According to MACE-MPA-0 (machine-learned potential), Ga2Al2N3P (Cm) has a bulk modulus of 121 GPa.
According to r2SCAN meta-GGA, Ti2GaSn (I-4m2) has a ρ(300 K) of 29.4 μΩ-cm.
At the DFT (PBEsol) level, ordered Ge0.25Si0.75 (R-3) (+1% uniaxial deformation along [0001]) shows a theoretical band-gap energy of 0.00 eV.
According to HSE06 hybrid DFT, scheelite-type calcium molybdenum oxide has a lattice parameter a of 5.240 angstrom, a length of lattice vector c of 11.46 angstrom, a ρ of 4.222 g/cm3, a mean nearest-neighbour distance of 1.879 angstrom, a shortest Mo–neighbor distance in the first coordination shell of 1.762 angstrom and a first-shell Mo bond distance (max.) of 1.762 angstrom. Experimentally, it has a = 5.22, c = 11.42 Å (powellite, natural mineral) and a density of 4.3 g/cm³ (powellite).
According to LAK, Ga2SbS4 (I4/m) ((001) in-plane biaxial strain of +2.4%) (remark: doubtful: a missing or small moment may come from starting with too little spin, or none) has a density of states within about 0.2 eV of the Fermi energy of 0.699 states/eV per atom.
At the DFT (PBEsol) level, TaGe (I4_1md) shows an E_form of -0.07 eV per atom.
According to r2SCAN meta-GGA, MoVC (P2_1/m) has a density of states within about 0.2 eV of the Fermi energy of 0.490 states/eV per atom, a directionally averaged bare plasma frequency of 4.937 eV and a bulk resistivity × MFP, directional mean of 9.792 10⁻¹⁶ Ω m².
According to r²SCAN+rVV10+SOC, K2CaCdSb2 (P-4m2) (remark: doubtful) has a hole effective mass (harmonic mean over directions) of 0.340 m_e.
At the DFT (PBEsol) level, RhPd5 (P4/mmm) ((100) in-plane biaxial strain of -3%) shows a density of states within about 0.2 eV of the Fermi energy of 1.828 states/eV per atom, a strain energy Es of 24.33 meV/atom and a mean biaxial stress (tension positive) of -8.824 GPa.
At the HLE17 level, SrScF5 (P-1) (using the SrAuF5 cell parameters) shows a theoretical Eg^dir of 4.654 eV.
According to r2SCAN meta-GGA, Ta2RhAl3 (P63/mmc) has a phonon-induced electrical resistivity parallel to the basal plane at 300 K of 56.06 μΩ-cm, a phonon resistivity ρph parallel to c at T = 300 K of 25.12 μΩ-cm, an electron-phonon coupling strength λ of 0.400 and a mean free path le of conduction electrons at 300 K of 4.475 nm.
At the HSE06 hybrid DFT level, In3Al4As7 (R3m) shows a cell volume per atom of 25.2 Å³ per atom.
According to PET-OMAD-S+D3(BJ) (machine-learned potential), Ba2LaBiO6 (C2/m) (-1.5% uniaxial deformation along [010]) (remark: without LO-TO splitting) has a highest Γ-point phonon frequency of 623 cm-1.
At the r2SCAN meta-GGA level, CaZnIn5 (P4/mmm) shows a ρ(300 K) of 14.5 μΩ-cm.
According to vdW-DF3-opt2, Ca4Pt (Pm-3m) has a lowest zone-center optical phonon frequency (negative if imaginary) of 56.30 cm-1.
At the DFT (PBEsol) level, K2CaSnO4 (P2/m) shows a cell volume per atom of 14.8 Å³ per atom.
According to evGW0@PBEsol, ZnIn2Se4 (zinc indium selenide) (P-42m) ((001) in-plane biaxial strain of -2%) has a theoretical band-gap energy of 1.86 eV. As measured, unstrained ZnIn2Se4 (defect chalcopyrite, I-4) has a band gap of 1.82 eV (photoelectric).
At the r2SCAN meta-GGA level, CsKCd2As2 (P-3m1) shows a cell volume per atom of 32.5 Å³ per atom.
According to BEEF-vdW, ordered Hg0.6Zn0.4Te (I-4m2) has a cell volume per atom of 34.9 Å³ per atom.
According to HSE06 hybrid DFT, Hg4SSeTe2 (I-42m) has a cell volume per atom of 31.5 Å³ per atom.
At the MACE-MPA-0 (machine-learned potential) level, Mn4SSe3 (Cm) (remark: not the ground state) shows a lowest zone-center optical phonon frequency (negative if imaginary) of 43.68 cm-1.
At the r2SCAN meta-GGA level, B2 TiRu (strained +6.75% in shear between [001] and [110]) shows a mean nearest-neighbour distance of 2.571 angstrom, a shortest Ti–neighbor distance in the first coordination shell of 2.571 angstrom and a first-shell Ti bond distance (max.) of 2.740 angstrom.
According to DFT (PBEsol), Ge3P2As (C2/m) has a ρ of 4.834 g/cm3, a mean nearest-neighbour distance of 2.386 angstrom, a lattice parameter a of 14.87 angstrom, a unit-cell parameter b of 3.755 angstrom, a length of lattice vector c of 9.285 angstrom and a lattice parameter β (conventional cell) of 109.8 degrees.
At the r2SCAN meta-GGA level, quaternary Heusler MnCoNiSn shows a magnetization M of 1.49 μB per atom. When MnCoNiSn (F-43m) is measured, the saturation moment per atom is 1.2 μB (5 K, magnetisation isotherm to 50 kOe).